Calculated properties

At the rev-vdW-DF2 level, PdSeO₃ (space group P2₁/m) shows a volume of 15.1 Å³ per atom. Experimentally, it has a volume of 15.14 Å³/atom (193 K, diffraction).